BaSrRu2O6 [P4/mmm], -1.5% biaxial strain in the (001) plane by PBE (remark: doubtful) => magnetic moment 0.4 μ_B/atom
HfFeGe [P-62m, hexagonal] by PBE => magnetic moment 0.3 μ_B/atom
NaLaVO4 [I4mm, tetragonal], in the ferromagnetic phase by rSCAN => magnetic moment 0.1 μ_B/atom
MnFe2Pt2Pd7 [Pmm2, orthorhombic], same cell size and shape as MnFe2Pt2Ni7 by PBEsol => magnetic moment 1.0 μ_B/atom
magnetite (Fe3O4) [Fd-3m, cubic] by LDA => magnetic moment 0.6 μ_B/atom [experiment: saturation moment per atom 0.586 μB (inverse spinel, low temperature)]
ZnCoNiO4 [Imma, orthorhombic] by HSE06 => magnetic moment 0.1 μ_B/atom
VSe [Fm-3m, cubic], initially in the B1 phase by PBE (remark: not the ground state) => magnetic moment 1.4 μ_B/atom
Mn2Cu3 [C2/m] by LDA => magnetic moment 1.2 μ_B/atom
Cr2AlNbSe6 [R3], -0.75% biaxial strain in the (0001) plane by HSE06 => magnetic moment 0.4 μ_B/atom
WVS3Se [P3m1], +1.6% biaxial strain in the (0001) plane by PBE+D3(BJ) => magnetic moment 0.1 μ_B/atom
LiFePO4 [Pnma] by HSE03 (remark: not the ground state) => magnetic moment 0.6 μ_B/atom [experiment: saturation moment per atom 0.6286 μB (orthorhombic olivine, single crystal, in a saturating field, 5 K, pulsed-field magnetization)]
CrNbO4 [Cmmm, orthorhombic], in the ferromagnetic phase by PBE => magnetic moment 0.5 μ_B/atom